First-principles data

Crystal  Case  Method  Calculated widest gap near the Fermi level [eV]  Calculated gap between filled and empty levels [eV]  measured
chalcopyrite copper indium telluride  substitutional Si impurity at the Cu site, 1 in every 8 substituted  HSE  0.398  0.000  undoped CuInTe2 (I-42d): band gap = 1.06 eV